First-principles data

formula	symmetry	case	functional	remark	result	lab value
La₃Zn₃SiGe₂	R32	-	r²SCAN+SOC	-	density of electronic states g(E) within roughly 0.4 eV on either side of the Fermi level 0.582 states/eV per atom; mixing energy relative to LaZnSi and LaZnGe in the P-6m2 structure -0.811 meV atom⁻¹	-
Yb₂AgRu₃Si₄	C222	-	optB88-vdW	doubtful: it includes the strain energy of another functional's geometry	mixing energy relative to YbRu₂Si₂ and YbAg₂Si₂ in the I4/mmm structure 28.70 meV atom⁻¹	-
MoPAs	Cmc2₁	(001) biaxial strain, ε = -0.75%	HSE06	-	cell volume per atom 15 Å^3/atom	-
AlIn2Se2O2	C2/m	-	r2SCAN	without LO-TO splitting	highest-frequency Γ mode without LO–TO splitting 599 cm-1	-
Ti₆RhNi	Pm-3	-	PBEsol	-	lowest optical phonon frequency at Γ (imaginary shown as negative) 136.8 cm-1	-
SrZrAs₂O₈	C2/m	external pressure of 8 GPa	HSE06	-	calculated minimum direct band gap 5.658 eV	-
anti-ReO3 Cu₃N	-	under biaxial strain of +2.25% in the (001) plane, other dimensions fixed	PBEsol	without LO-TO splitting	highest-frequency Γ mode without LO–TO splitting 678 cm-1	Cu3N (cubic anti-ReO3, Pm-3m): highest zone-centre phonon 629.1 cm⁻¹ (film, FTIR reflectivity and transmissivity)
Zr₂AlN	R3m	-	vdW-DF2	-	formation energy -1.2 eV/atom	-
GeSi5C5Sn	P3m1	at 10 GPa	BLYP	-	cell volume per atom 13 Å^3/atom	-
Zr₂Co	I4/mcm	-	PET-OMat-S (machine-learned potential)	-	lowest optical phonon frequency at Γ (imaginary shown as negative) 97.11 cm-1	-
MnNiSi₄	P4/mmm	-	r2SCAN	-	lowest optical phonon frequency at Γ (imaginary shown as negative) 106.0 cm-1	-
Ba₂AlTaO₆	Pmmm	lattice parameters set to Pb₂AlTaO₆ values	r2SCAN	-	calculated minimum direct band gap 1.586 eV	-
ScTaGa	P4/nmm	-	WC	doubtful	density of electronic states g(E) within roughly 0.2 eV on either side of the Fermi level 0.607 states/eV per atom	-
In₄Al₂NSb₅	Pm	-	PBEsol	-	lowest optical phonon frequency at Γ (imaginary shown as negative) 27.60 cm-1	-
BaC₂	C2/c	-	sX-LDA	-	calculated electronic band gap 2.8 eV	-
CaVB₄	P6/mmm	-	WC	-	formation energy -0.5 eV/atom	-